Computed values

Crystal & Symmetry & Case & Theory & Remark & Result & lab value \\
\hline
beta-FeB & - & biaxial ε∥ = +0.8%, (001) plane & PBEsol & - & net magnetic moment μ 0.6 μ_B/atom & unstrained FeB (FeB type, Pnma): saturation moment per atom = 0.56 μB (bulk magnetic measurements) \\
VFe3N & No. 123 & biaxial ε∥ = -0.5%, (110) plane & PBEsol & doubtful & theoretical band gap 0.0 eV & - \\
Sb2OSeTe & R3m & - & PBE+D3 & doubtful: the gap is so narrow that the bands may be crossed or inverted & theoretical Eg (direct) 0.757 eV & - \\
Mn2FeNi & No. 99 & uniaxial strain ∥ [100]: +3% & SevenNet-l3i5 (machine-learned potential) & - & mean atomic volume 11 Å³/atom & - \\
Ga5ScN6 & No. 146 & - & r2SCAN & - & average electron effective mass 0.22 m_e & - \\
In4AlGaSe3S3 & No. 8 & biaxially strained by +2% in the (001) plane, cell otherwise fixed & HSE06@PBE & - & theoretical Eg (direct) 1.933 eV & - \\
ordered Ga1.5Al0.5O3 & No. 8 & uniaxial strain ∥ [001]: -1.5% & PBE & doubtful & harmonic mean of the directional hole effective masses 0.917 m_e & - \\
trigonal Se & - & biaxial ε∥ = +1%, (0001) plane & PBE+D3(BJ) & - & lowest optical phonon frequency at Γ (imaginary shown as negative) 122.6 cm⁻¹ & - \\
Mn2CoGaN & No. 123 & +6.75% shear deformation between [100] and [001] & PBEsol & - & net magnetic moment μ 0.6 μ_B/atom & - \\
NbTiSi4 & No. 38 & - & AM05 & - & electronic density of states near the Fermi level (within about 0.2 eV) 0.418 states/eV per atom & - \\
PbSiGe2 & No. 8 & - & revPBE & - & electronic density of states near the Fermi level (within about 0.4 eV) 0.179 states/eV per atom & - \\
rutile TiO2 & - & biaxial ε∥ = -0.5%, (001) plane & r2SCAN & - & εzz (z normal to the (001) plane) 0.328 % & - \\
FeSi & No. 194 & starting model isostructural with NiAs & PBE & doubtful: it includes the strain energy of another functional's geometry & heat of formation -0.3 eV/atom & FeSi (P213): formation enthalpy = -19.2 kcal/mol (298 K, listed as formation energy) \\
ordered Sc0.5Al0.5N & No. 141 & - & PBE & - & ρ_calc 4.085 g/cm³; nearest-neighbor distance averaged over all atoms 2.046 angstrom; unit cell dimension a 4.399 angstrom; cell length c 8.397 angstrom; shortest interatomic distance involving Al 1.995 angstrom & - \\
AlBN2 & No. 156 & biaxial ε∥ = +4.5%, (0001) plane & PBEsol & - & εzz (z normal to the (0001) plane) -1.712 % & - \\
body-centered cubic Pd & - & - & GFN1-xTB (tight binding) & - & mean atomic volume 16 Å³/atom & Pd (Fm-3m): volume = 14.75 Å³/atom (diffraction) \\
Sr2MgIrO6 & No. 225 & - & LDA & - & theoretical band gap 0.0 eV & - \\
tetragonal BaTiO3 & No. 99 & biaxial ε∥ = +2.4%, (110) plane & r2SCAN & - & energy difference ΔE with respect to the unstrained lattice 12.02 meV/atom; avg. in-plane stress (+ = tension) 5.907 GPa & - \\
Mo7Ag & No. 12 & biaxial ε∥ = -1%, (001) plane & PET-OMat-S (machine-learned potential) & - & energy difference ΔE with respect to the unstrained lattice 3.662 meV/atom; avg. in-plane stress (+ = tension) -3.698 GPa & - \\
PbCdSe2 & No. 160 & - & LDA & - & mean atomic volume 32 Å³/atom & - \\
Cd5Zn3S7Se & R3m & - & PET-MAD-S 1.6 (machine-learned potential) & - & heat of formation -0.9 eV/atom & - \\
CaY2CrO6 & No. 148 & - & PBEsol & - & electronic density of states near the Fermi level (within about 0.2 eV) 0.560 states/eV per atom; DOS spin polarization near EF 100 %; largest on-site spin moment 1.859 μ_B & - \\
KCuH3 & No. 221 & at the lattice parameters of KCrH3 & PBEsol & doubtful & electronic density of states near the Fermi level (within about 0.2 eV) 0.156 states/eV per atom & - \\
Zr2CB & No. 123 & at the lattice parameters of Zr2CN & PBEsol & - & ΘD (elastic) 675.6 K & - \\